Simulation summary

Within GGA-PBEsol, cubic Na2S (at 6 GPa) is found to have an a of 6.197 Å, a volumetric mass density of 2.178 g cm⁻³, an average distance from each atom to its closest neighbor of 2.683 Å, a shortest S–neighbor distance in the first coordination shell of 2.683 Å, a longest center-to-vertex distance in the S coordination polyhedron of 2.683 Å and a volume change of -13.71 %. Measurements on Na2S (Fm-3m) at ambient pressure find a density of 1.856 g/cm³ (293 K). Measurements on Na2S (fluorite, Fm-3m) at ambient pressure find a = 6.53 Å (X-ray diffraction).

HT-LiCoO2 (at 10 GPa) was studied in GGA-PBEsol, where its a equals 2.777 Å, its c-axis length equals 13.39 Å, its volumetric mass density equals 5.450 g cm⁻³, its average distance from each atom to its closest neighbor equals 1.923 Å, its shortest Co–neighbor distance in the first coordination shell equals 1.889 Å and its longest center-to-vertex distance in the Co coordination polyhedron equals 1.889 Å. Experiment gives LiCoO2 (R-3m) at ambient pressure a = 2.815, c = 14.05 Å. Experiment gives LiCoO2 (layered rhombohedral, R-3m) at ambient pressure a density of 5.05 g/cm³.

Within r²SCAN, Ge2SiC [P-4m2] (-2% uniaxial strain along [001]) is found to have an a of 3.590 Å, a c-axis length of 5.044 Å, a volumetric mass density of 4.736 g cm⁻³, an average distance from each atom to its closest neighbor of 2.144 Å, a shortest Si–neighbor distance in the first coordination shell of 2.310 Å and a longest center-to-vertex distance in the Si coordination polyhedron of 2.310 Å.

Au2S [Pn-3m] was studied in r²SCAN, where its a equals 5.276 Å, its volumetric mass density equals 9.633 g cm⁻³, its average distance from each atom to its closest neighbor equals 2.285 Å, its shortest S–neighbor distance in the first coordination shell equals 2.285 Å and its longest center-to-vertex distance in the S coordination polyhedron equals 2.285 Å. As measured, it has a = 5.021 Å (diffraction) and a density of 11 g/cm³ (cubic, 298 K).

Within GGA-PBEsol, WMoCSi [P3m1] is found to have an a of 2.962 Å, a c-axis length of 6.501 Å, a volumetric mass density of 10.76 g cm⁻³ and an average distance from each atom to its closest neighbor of 2.277 Å.

YZn5 [P6/mmm] was studied in GGA-PBEsol, where its a equals 5.223 Å, its c-axis length equals 4.126 Å, its volumetric mass density equals 7.083 g cm⁻³ and its average distance from each atom to its closest neighbor equals 2.632 Å. In the lab, it shows a = 5.185, c = 4.382 Å (diffraction).

Within GGA-PBEsol, hR3-CaSi2 is found to have an a of 3.810 Å, a c-axis length of 15.66 Å, a volumetric mass density of 2.435 g cm⁻³, an average distance from each atom to its closest neighbor of 2.622 Å and a minimum distance from Ca to any other atom of 3.058 Å. Experiment gives it a = 3.825, c = 15.882 Å (3-layer polytype, powder X-ray diffraction). Experiment gives CaSi2 (C12, R-3m) a density of 2.5 g/cm³.

AlB2-type VB2 (+1.5% uniaxial strain along [11-20]) was studied in GGA-PBEsol, where its a equals 2.988 Å, its c-axis length equals 2.978 Å, its volumetric mass density equals 5.192 g cm⁻³, its average distance from each atom to its closest neighbor equals 1.906 Å, its shortest V–neighbor distance in the first coordination shell equals 2.271 Å and its longest center-to-vertex distance in the V coordination polyhedron equals 2.291 Å. Experiment gives unstrained VB2 (AlB2 type, P6/mmm) a = 2.998, c = 3.057 Å and a density of 5.1 g/cm³ (X-ray density).

Within GGA-PBEsol, ferroelectric LiNbO3 (at 4 GPa) is found to have an a of 5.073 Å, a c-axis length of 13.70 Å, a volumetric mass density of 4.825 g cm⁻³, an average distance from each atom to its closest neighbor of 1.905 Å, a shortest Li–neighbor distance in the first coordination shell of 2.004 Å and a longest center-to-vertex distance in the Li coordination polyhedron of 2.209 Å. In experiments on LiNbO3 (point group 3m, R3c) at ambient pressure, the density is 4.7 g/cm³ (single crystal). In experiments on LiNbO3 (trigonal, R3c) at ambient pressure, a = 5.148 Å (single crystal).

Within GGA-PBEsol, layered hexagonal MgMoN2 (at 8 GPa) is found to have an a of 2.873 Å, a c-axis length of 10.39 Å, a volumetric mass density of 6.627 g cm⁻³, an average distance from each atom to its closest neighbor of 2.100 Å, a shortest Mg–neighbor distance in the first coordination shell of 2.120 Å and a longest center-to-vertex distance in the Mg coordination polyhedron of 2.120 Å. Experimentally, MgMoN2 (P63/mmc) at ambient pressure has a = 2.924 Å (powder XRD).

Within GGA-PBEsol, fcc Ca [Fm-3m] (at 3 GPa) is found to have an a of 5.210 Å, a volumetric mass density of 1.882 g cm⁻³, an average distance from each atom to its closest neighbor of 3.684 Å, a shortest Ca–neighbor distance in the first coordination shell of 3.684 Å, a longest center-to-vertex distance in the Ca coordination polyhedron of 3.684 Å and a volume change of -12.91 %. Measurements on Ca (fc cubic, Fm-3m) at ambient pressure find a density of 1.55 g/cm³ (293 K). Measurements on Ca (α, fcc, Fm-3m) at ambient pressure find a = 5.57 Å (electrolytic).

cubic double perovskite Ba2ZnWO6 was studied in GGA-PBEsol, where its a equals 8.089 Å, its volumetric mass density equals 7.778 g cm⁻³, its average distance from each atom to its closest neighbor equals 2.135 Å, its shortest W–neighbor distance in the first coordination shell equals 1.930 Å and its longest center-to-vertex distance in the W coordination polyhedron equals 1.930 Å. Experiment gives it a = 8.118 Å (powder XRD).